| formula | space group | case | functional | average volume per atom [Å3/atom] | experiment |
|---|---|---|---|---|---|
| orthorhombic OsB2 | Pmmn | +1% biaxial strain in the (001) plane | rMS-RPBEl | 9.3 | unstrained OsB2 (Pmmn): volume 9.14 Å³/atom (diffraction) |
| titanium zirconium tin sulfide (TiZrSnS6) | No. 8 | - | DFT-LDA | 20.3 | - |